Within DFT-HSE06, orthorhombic silver indium sulfide is found to have an average volume per atom of 25 Å^3/atom. In experiments on it, the volume is 24.22 Å³/atom (diffraction).

CsAlTe2 in C2/c, #15 was studied in DFT-PBE, where its average volume per atom equals 44 Å^3/atom.